## V3C2N [Immm], (001) in-plane biaxial strain of +1%
PBEsol results
lowest ω_opt(Γ) (< 0 if imaginary): 91.05 1/cm

## K2CdThS4 [P2/m]
PBEsol results
transverse elastic wave velocity in the polycrystal: 2.079 km/s
ΘD (elastic): 234.2 K

## ScNbO4 [Pnc2]
r2SCAN results
lowest ω_opt(Γ) (< 0 if imaginary): 154.0 1/cm

## In4GaP3Sb2 [Imm2]
PET-OMat-S (machine-learned potential) results
compression modulus: 49 GPa

## GaAl2BN4 [I-4], at 9 GPa
PBEsol results
average volume per atom: 9.1 Å³/atom

## InAl4Sb5 [I-4m2]
PBEsol results
remark: doubtful
orientationally averaged electronic relative permittivity εr,∞: 12.81
n_avg (long-wavelength limit, mean over directions): 3.579

## Ba2RuGaO6 [Fm-3m]
rSCAN results
remark: not the ground state
average electron effective mass: 1.15 m0

## MgCd2HgS4 [I-42m], under biaxial strain of +1% in the (001) plane, other dimensions fixed
PBEsol results
remark: doubtful
εs: 11.0

## Sr2MgB2S6 [C2/m]
TASK results
theoretical bandgap: 2.75 eV

## Ba2Cu3AgO4 [C2/m], -2% axial strain in the [010] direction
r2SCAN results
total energy per atom referenced to zero strain: 1.810 meV/atom
uniaxial normal stress (compression negative): -1.734 GPa

## MgZnSn2O6 [R3]
PBEsol results
theoretical minimum direct band gap: 2.077 eV

## AlB2-type TiB2 [P6/mmm], (10-10) in-plane biaxial strain of +2.4%
LDA results
mean density of states in a window of roughly ±0.2 eV centred on EF: 0.143 states/eV per atom

## BaB2HfO6 [R-3], +1% axial strain in the [11-20] direction
HSE06+BSE results
binding energy of the first direct exciton: 0.997 eV
refractive index at 589 nm including excitonic effects: 1.881

## chalcopyrite LiInS2
PET-OMAD-S (machine-learned potential) results
G_VRH: 15.51 GPa
Young's modulus (Voigt–Reuss–Hill average): 40.98 GPa
elastic stiffness constant C11: 48.12 GPa
elastic stiffness constant C12: 29.32 GPa
elastic stiffness constant C13: 33.87 GPa
elastic stiffness constant C33: 55.45 GPa

## TiS3 [Cmcm], under biaxial strain of +1.5% in the (010) plane, other dimensions fixed
LDA results
remark: without LO-TO splitting
top zone-centre optical mode: 548 1/cm
observed: unstrained TiS3 (monoclinic, P21/m): highest zone-centre phonon 556 cm⁻¹ (300 K, Raman spectroscopy)

## Y2Pt3Si [R-3m]
r2SCAN results
formation energy per atom: -1.21 eV/atom